Computed values

Task: estimate the r2SCAN+rVV10 result for CdBe<sub>4</sub>Te<sub>5</sub> (P-4m2, No. 115).
Answer: volume 24.6 Å³/atom

As measured, AuVS2 (P63/mmc) has a volume of 16.49 Å³/atom (diffraction).
Q: What does r²SCAN give for AuVS2 (P63/mmc)?
A: The volume is 17.2 Å³/atom.

When HgI2 (P42/nmc) is measured, the volume is 39.67 Å³/atom (200 K, diffraction).
Task: estimate the r2SCAN+rVV10 result for orange HgI2 (P42/nmc).
Answer: volume 40.2 Å³/atom

Q: What does HSE06 give for BaSn<sub>2</sub>O<sub>5</sub> (Pbam, No. 55)?
A: The volume is 14.9 Å³/atom.

Q: What does r²SCAN give for HfFe3 (P63/mmc)?
A: The volume is 14.0 Å³/atom.

Q: What does r2SCAN+rVV10 give for BaAlON (Pbca, No. 61)?
A: The volume is 15.2 Å³/atom.

Q: What does r²SCAN give for ZnAl<sub>2</sub>SnSb<sub>4</sub> (I-42m, No. 121)?
A: The volume is 30.5 Å³/atom.

Q: What does r2SCANh give for K<sub>2</sub>CdGeSe<sub>4</sub> (I-42m, No. 121)?
A: The volume is 27.7 Å³/atom.

Q: What does r²SCAN give for LiMg (Fd-3m, No. 227)?
A: The volume is 21.1 Å³/atom.

Task: estimate the r2SCAN+rVV10 result for Cs<sub>3</sub>Nb<sub>3</sub>MoTe<sub>8</sub> (P6<sub>3</sub>/mmc, No. 194).
Answer: volume 31.2 Å³/atom

Task: estimate the r2SCAN+rVV10 result for PdPtH (P-6m2, No. 187).
Answer: volume 11.2 Å³/atom

Task: estimate the r²SCAN result for La<sub>3</sub>BiO<sub>7</sub> (Cmcm, No. 63).
Answer: volume 16.0 Å³/atom

Q: What does r²SCAN give for Ag2Cd2Ga2Te3Se3 (C2)?
A: The volume is 29.0 Å³/atom.

Task: estimate the r2SCAN+U result for Fe<sub>2</sub>Al<sub>2</sub>Sb<sub>2</sub>O<sub>9</sub> (Pbam, No. 55).
Answer: volume 12.4 Å³/atom

Task: estimate the HSEsol result for BeGaNS (R3m, No. 160).
Answer: volume 12.4 Å³/atom

Q: What does r2SCAN+rVV10 give for CsSn<sub>2</sub>I<sub>5</sub> (Cmmm, No. 65)?
A: The volume is 44.5 Å³/atom.

Q: What does r2SCANh give for Zn<sub>3</sub>Si<sub>2</sub>As<sub>6</sub>H<sub>4</sub> (I-42d, No. 122)?
A: The volume is 18.3 Å³/atom.

Task: estimate the r2SCAN+rVV10 result for MoTeSe (P-3m1, No. 164).
Answer: volume 23.1 Å³/atom

Q: What does HSE06 give for AlB<sub>3</sub>N<sub>4</sub> (P-43m, No. 215)?
A: The volume is 6.9 Å³/atom.

Task: estimate the r²SCAN result for PdAu<sub>3</sub>H (P4/nmm, No. 129).
Answer: volume 14.2 Å³/atom

Q: What does r²SCAN give for Na<sub>4</sub>Al<sub>4</sub>Ge<sub>12</sub>Si<sub>7</sub> (P-43n, No. 218)?
A: The volume is 22.0 Å³/atom.

Q: What does r2SCANh give for NiPd<sub>3</sub>O<sub>8</sub> (R-3m, No. 166)?
A: The volume is 12.1 Å³/atom.

Task: estimate the vdW-DF-cx result for TiNb<sub>2</sub>Te<sub>6</sub> (C2/m, No. 12).
Answer: volume 25.6 Å³/atom

Task: estimate the r2SCAN+rVV10 result for MgBeSiS<sub>4</sub> (I-4, No. 82).
Answer: volume 19.7 Å³/atom